First-principles data

Crystal & Symmetry & System & Method & Result & experimental value \\
\hline
InVO4 & Cmcm & on the r2SCAN structure & r²SCAN with spin-orbit coupling & computed E$_g$^dir 3.60 eV & - \\
otavite (CdCO3) & R-3c & - & revPBE+D3 & average volume per atom 12 Å³ per atom & volume 11.39 Å³/atom (diffraction) \\